First-principles data

Within PET-OMat-S+D3(BJ) (machine-learned potential), GaAl$_3$N$_3$P in No. 38 ([010] axis strained uniaxially by -1%) is found to have a cell volume per atom of 12.6 Å3/atom.

Nb$_8$TeSe$_3$ in No. 107 was studied in r2SCAN+D3(BJ), where its ΔE$_f$ equals -0.56 eV atom⁻¹.

Ca$_2$Rh$_3$As in No. 166 ((0001) in-plane biaxial strain of +1%) was studied in DFT (r2SCAN), where its strain along the (0001) plane normal equals -0.771 %.

Within r2SCAN+D3(BJ), Cd$_7$S$_6$Se in No. 160 is found to have a ΔE$_f$ of -0.83 eV atom⁻¹.

Zr$_2$CoNi in No. 11 was studied in r2SCAN+rVV10, where its DOS within ~0.2 eV of E$_F$ equals 0.807 states/eV per atom.

Cu$_2$In$_4$SbPSe$_4$ in No. 21 was studied in BEEF-vdW, where its lowest ω$_{opt}$(Γ) (< 0 if imaginary) equals 29.11 cm-1.

Ni$_5$Ag$_3$ in No. 65 was studied in WC, where its computed band gap E$_g$ equals 0.00 eV.

HfNiP in No. 187 ((0001) in-plane biaxial strain of +1.2%) was studied in hybrid DFT (HSE06), where its DOS within ~0.2 eV of E$_F$ equals 0.434 states/eV per atom, its ⟨v$_F$⟩ equals 5.233 10⁵ m/s, its E$_{strain}$ equals 5.795 meV per atom and its average in-plane stress (tensile positive) equals 5.185 GPa.

Within DFT-PBEsol, Zr$_2$Pt$_3$Al in No. 166 is found to have a DOS within ~0.2 eV of E$_F$ of 1.082 states/eV per atom, a G$_{VRH}$ of 81.97 GPa, an E$_{VRH}$ of 217.0 GPa, an elastic stiffness coefficient c$_{11}$ of 391.0 GPa, an elastic stiffness coefficient c$_{12}$ of 127.1 GPa and an elastic stiffness coefficient c$_{13}$ of 114.1 GPa.

In$_2$AlSb$_3$ in No. 156 was studied in PET-MAD-S 1.6+D3(BJ) (machine-learned potential), where its lowest ω$_{opt}$(Γ) (< 0 if imaginary) equals 24.04 cm-1.

Within rVV10, Al$_2$PAs in No. 166 ((0001) in-plane biaxial strain of +0.8%) is found to have a DOS within ~0.2 eV of E$_F$ of 0.347 states/eV per atom.

Within PET-MAD-S 1.6 (machine-learned potential), Ta$_2$Nb$_2$CN in No. 156 (ε$_{biax}$ = +2% in the (0001) plane, all other strains zero) is found to have an E$_{strain}$ of 16.70 meV per atom and an average in-plane stress (tensile positive) of 9.318 GPa.

Hg2Be2SSe3 in P3m1 was studied in GW (G0W0@HSE06), where its computed lowest direct band-gap energy E$_{dir}$ equals 1.106 eV.

Within hybrid DFT (HSE06), LaCoAs in No. 109 is found to have a ΔE$_f$ of -1.12 eV atom⁻¹.

Within WC, moissanite-6H (SiC) ((0001) in-plane biaxial strain of +2.4%) is found to have a cell volume per atom of 10.8 Å3/atom. In experiments on unstrained SiC (6-layer polytype, P63mc), the volume is 10.36 Å³/atom (diffraction).

Within DFT (LDA), Pt2AgIn in P4/mmm is found to have an elastic stiffness coefficient c$_{13}$ of 186.4 GPa, an elastic stiffness coefficient c$_{33}$ of 260.5 GPa, an elastic stiffness coefficient c$_{44}$ of 99.08 GPa, a Voigt-Reuss-Hill Poisson ratio ν$_{VRH}$ of 0.348, a longitudinal wave velocity of the polycrystalline aggregate of 4.346 km/s and a transverse elastic wave velocity in the polycrystal of 2.100 km/s.

Within hybrid DFT (HSE06), BaLuTe$_2$ in No. 123 is found to have a computed band gap E$_g$ of 0.00 eV.

Si$_5$C in No. 44 (under 1.5 GPa) was studied in DFT-PBEsol, where its cell volume per atom equals 16.0 Å3/atom.

Zr5VC2N4 in P-6m2 was studied in DFT-PBEsol, where its lowest ω$_{opt}$(Γ) (< 0 if imaginary) equals 70.39 cm-1, its phonon-limited basal-plane resistivity at room temperature equals 30.17 micro-ohm cm, its c-axis ρ$_e$-ph at room temperature equals 51.74 micro-ohm cm, its electron-phonon coupling constant λ equals 0.302 and its electron mean free path λ (300 K) equals 7.661 nm.

Within hybrid DFT (HSE06), SrMgSi4 in P6/mmm is found to have a DOS within ~0.2 eV of E$_F$ of 0.360 states/eV per atom.

CaHOF in No. 31 was studied in DFT (LDA), where its cell volume per atom equals 11.3 Å3/atom.

Within MS2, Ge4SSeTe2 in R3m (pressurized to 3 GPa) is found to have a computed band gap E$_g$ of 0.21 eV.

In$_3$Al$_2$Sb$_2$As$_3$ in No. 160 ([1$\bar{1}$00] axis strained uniaxially by -1%) was studied in DFT-PBEsol, where its E$_{strain}$ equals 0.366 meV per atom and its tension-positive uniaxial stress equals -0.564 GPa.

LaSc$_2$Si$_3$ in No. 123 was studied in DFT-PBEsol, where its ΔE$_f$ equals -0.58 eV atom⁻¹.

SrLiCu2 in R-3m was studied in hybrid DFT (HSE06) (remark: doubtful: it includes the strain energy of another functional's geometry), where its ΔE$_f$ equals -0.03 eV atom⁻¹.

Co$_2$ZrGe$_2$ in No. 139 was studied in BEEF-vdW, where its DOS within ~0.4 eV of E$_F$ equals 0.741 states/eV per atom.

LiNi7 in Fm-3m (on the lattice of PtNi7) was studied in DFT-PBEsol, where its magnetic moment per atom equals 0.49 Bohr magnetons per atom.

Within r2SCAN+SOC, Ta$_3$Te in No. 223 is found to have a cell volume per atom of 18.3 Å3/atom.

Within RPA@r2SCAN, Y$_2$B$_3$C in No. 44 is found to have a ΔE$_f$ of -0.56 eV atom⁻¹.

Fe2Pt in Fd-3m was studied in hybrid DFT (HSE06), where its magnetic moment per atom equals 2.07 Bohr magnetons per atom.

Within MVS, KNaMg$_2$P$_2$ in No. 99 is found to have a computed lowest direct band-gap energy E$_{dir}$ of 2.475 eV.

blue gold (AuIn$_2$) ((110) in-plane biaxial strain of -0.5%) was studied in MACE-MPA-0 (machine-learned potential), where its E$_{strain}$ equals 0.274 meV per atom and its average in-plane stress (tensile positive) equals -0.354 GPa.